Computed values

## baddeleyite TiO2
PET-OMat-S (machine-learned potential) results
volume per atom: 10 Å³ per atom
expt.: volume = 8.68 Å³/atom (diffraction)

## trigonal ordered AlTe0.5Se0.25S0.25 (space group P31m)
PET-MAD-S 1.6+D3(BJ) (machine-learned potential) results
volume per atom: 27 Å³ per atom

## rock-salt ZrN (space group Fm-3m)
AM05 results
volume per atom: 12 Å³ per atom
expt.: volume = 11.99 Å³/atom (diffraction)

## tetragonal In1 S1 Se1 Tl1 (space group P4/mmm), external pressure of 2 GPa
PET-OMAD-S (machine-learned potential) results
volume per atom: 23 Å³ per atom

## orthorhombic ordered Cs0.75Rb0.25Cl (space group Cmmm), -1% [010] uniaxial strain
PET-OMat-S (machine-learned potential) results
volume per atom: 36 Å³ per atom

## monoclinic ordered ZnS0.25Se0.5Te0.25 (space group Cm)
PET-OMAD-S (machine-learned potential) results
volume per atom: 23 Å³ per atom

## Ge4ScBi3Te10 (space group Pm), +0.75% biaxial strain in the (001) plane
r²SCAN results
volume per atom: 33 Å³ per atom

## trigonal Nb2 Ru9 Ta1 (space group P-3m1), (10-10)-plane biaxial strain: -0.8%
GGA-PBEsol results
volume per atom: 14 Å³ per atom

## tetragonal Al2 Ga1 (space group I4/mmm), +1.6% [100] uniaxial strain
GGA-PBEsol results
remark: doubtful: the k-mesh, or the interpolation on it, may be too coarse
volume per atom: 17 Å³ per atom

## monoclinic Ag2 Au3 Sn1 (space group C2/m), (001)-plane biaxial strain: -1.2%
GGA-PBEsol results
volume per atom: 18 Å³ per atom

## trigonal As3 Ga2 In1 (space group P3m1), (10-10)-plane biaxial strain: +0.8%
GGA-PBEsol results
volume per atom: 25 Å³ per atom

## BiRuO3 (space group R3c), -1.2% uniaxial strain along [0001]
GGA-PBEsol results
volume per atom: 12 Å³ per atom

## orthorhombic Hf3 Nb4 (space group Fmm2), -0.5% [010] uniaxial strain
PET-OMat-S (machine-learned potential) results
volume per atom: 20 Å³ per atom

## tetragonal Cu1 In1 Sn1 (space group I4mm)
PBE+D3(BJ) results
volume per atom: 20 Å³ per atom

## monoclinic Al1 As5 In6 Sb2 (space group Cm), +0.5% [010] uniaxial strain
PET-OMat-S (machine-learned potential) results
volume per atom: 31 Å³ per atom

## Mg1 O1, (111)-plane biaxial strain: -0.8%
GGA-PBEsol results
volume per atom: 9 Å³ per atom
expt.: unstrained Mg1 O1 (Fm-3m): volume = 9.33 Å³/atom (diffraction)